First-principles data

Task: estimate the r2SCAN result for ScMoO4 (P-1) (non-spin-polarized).
Answer: mean atomic volume 11.5 Å³/atom

Q: What does r2SCAN give for MnSi2 (P4/mmm)?
A: The mean atomic volume is 12.8 Å³/atom.

Q: What does r2SCAN give for Hf2Nb2C3 (R-3m)?
A: The mean atomic volume is 13.2 Å³/atom.

Q: What does r2SCANh give for PdAu8Sc7S16 (C2/m)?
A: The mean atomic volume is 22.4 Å³/atom.

Task: estimate the r2SCAN+rVV10 result for PtCr2O8 (P-3).
Answer: mean atomic volume 13.3 Å³/atom

Q: What does r2SCAN give for In3AlP4 (I-42m)?
A: The mean atomic volume is 24.3 Å³/atom.

Task: estimate the r2SCANh result for HgZn11Mo12O48 (C2).
Answer: mean atomic volume 11.0 Å³/atom

Task: estimate the r2SCAN+rVV10 result for ZrSnF6 (P2/c).
Answer: mean atomic volume 13.4 Å³/atom
As measured, it has a volume of 13.83 Å³/atom (295 K, diffraction).

Q: What does r2SCAN+rVV10 give for IrTa9S20 (P-1)?
A: The mean atomic volume is 19.6 Å³/atom.

Task: estimate the r2SCAN result for D019 ZrNi3 (P63/mmc).
Answer: mean atomic volume 12.8 Å³/atom
Experiment gives it a volume of 13.13 Å³/atom (diffraction).

Task: estimate the revTPSS result for Hf2Ti3N4 (P-3m1).
Answer: mean atomic volume 11.4 Å³/atom

Q: What does r2SCAN give for Sc5Hf5Si6 (Amm2)?
A: The mean atomic volume is 19.0 Å³/atom.

Q: What does r2SCAN give for Cd2TeSe (P-4m2)?
A: The mean atomic volume is 31.9 Å³/atom.

Q: What does r2SCAN give for Ag8Al8OS15 (C2)?
A: The mean atomic volume is 20.7 Å³/atom.

Task: estimate the r2SCAN+rVV10 result for Sc2Mn4Al3C3 (C2/c).
Answer: mean atomic volume 12.4 Å³/atom

Task: estimate the r2SCAN+rVV10 result for 2H-WSe2 (P6_3/mmc).
Answer: mean atomic volume 20.7 Å³/atom
Experimentally, it has a volume of 20.15 Å³/atom (diffraction).

Q: What does r2SCAN give for Ba6Ca7 (C2/m)?
A: The mean atomic volume is 53.5 Å³/atom.

Task: estimate the r2SCAN result for FeBe3Cd4Sn8P16 (I-4).
Answer: mean atomic volume 22.9 Å³/atom

Task: estimate the r2SCAN+rVV10 result for BaVN2 (Cmce).
Answer: mean atomic volume 16.3 Å³/atom

Q: What does PBE0 give for MgIrO4 (Cmmm)?
A: The mean atomic volume is 10.8 Å³/atom.

Q: What does r2SCAN give for RbIn7 (R-3m)?
A: The mean atomic volume is 32.8 Å³/atom.

Task: estimate the r2SCAN+rVV10 result for Li2HgGeSe4 (I-42m).
Answer: mean atomic volume 24.2 Å³/atom

Task: estimate the r2SCAN result for HgGaAlS4 (I-4).
Answer: mean atomic volume 22.9 Å³/atom

Q: What does r2SCAN give for Ru2CrSi (Fm-3m)?
A: The mean atomic volume is 12.7 Å³/atom.

Q: What does r2SCAN give for Fe4Zn (Fmmm)?
A: The mean atomic volume is 12.1 Å³/atom.

Q: What does r2SCAN+rVV10 give for Zr3TaSi2 (Fmm2)?
A: The mean atomic volume is 18.2 Å³/atom.

Q: What does r2SCAN give for Ta5Ga3N (P63/mcm)?
A: The mean atomic volume is 14.9 Å³/atom.

Task: estimate the r2SCAN result for NbMn3Pd12 (P4/mmm).
Answer: mean atomic volume 15.0 Å³/atom

Q: What does r2SCAN give for Ta3Nb2Ru (Imma)?
A: The mean atomic volume is 17.1 Å³/atom.

Q: What does r2SCAN give for Ru3Rh5 (Pmm2)?
A: The mean atomic volume is 13.6 Å³/atom.

Q: What does r2SCAN+U give for ilmenite NiTiO3 (R-3)?
A: The mean atomic volume is 10.1 Å³/atom.
When it is measured, the volume is 10.11 Å³/atom (diffraction).

Q: What does r2SCAN give for CuTl2As (Cmcm)?
A: The mean atomic volume is 25.8 Å³/atom.